Computed values

According to hybrid DFT (HSE06), Th3AsN3 (No. 160) has a calculated lowest direct bandgap of 1.65 eV. According to hybrid DFT (HSE06), BeSO4 (I-4) has a calculated lowest direct bandgap of 9.56 eV. According to hybrid DFT (HSE06), barium metatantalate (No. 55) has a calculated lowest direct bandgap of 5.08 eV and a calculated band gap in the presence of spin-orbit coupling of 4.45 eV. When BaTa2O6 (orthorhombic) is measured, the band gap is 4.1 eV. When BaTa2O6 (tetragonal, P4/mbm) is measured, the band gap is 3.8 eV. At the PBE0 level, Y3InO6 (No. 148) shows a calculated lowest direct bandgap of 6.12 eV, a calculated band gap in the presence of spin-orbit coupling of 5.94 eV, a crystallographic density D_x of 5.51 g/cm^3 and a formation energy with respect to competing phases of 8 meV atom⁻¹. Experiment gives Y1.5In0.5O3 (alloy, Ia-3) a band gap of 4.7 eV (film, UV-vis transmission). According to r2SCAN+rVV10, CuAu-ordered InAlAs2 has a calculated lowest direct bandgap of 1.24 eV. At the hybrid DFT (HSE06) level, Ag3Cu3P2S8 (No. 1) shows a calculated lowest direct bandgap of 2.52 eV, a calculated band gap in the presence of spin-orbit coupling of 2.39 eV, a crystallographic density D_x of 4.41 g/cm^3 and a formation energy with respect to competing phases of 6 meV atom⁻¹. Experiment gives Ag1.5Cu1.5PS4 (alloy, Pmn21) a band gap of 2.37 eV (diffuse reflectance). At the hybrid DFT (HSE06) level, Cs2UF7 (No. 14) shows a calculated lowest direct bandgap of 3.33 eV and a calculated band gap in the presence of spin-orbit coupling of 3.03 eV. At the hybrid DFT (HSE06) level, MgZnS2 (No. 31) shows a calculated lowest direct bandgap of 3.89 eV.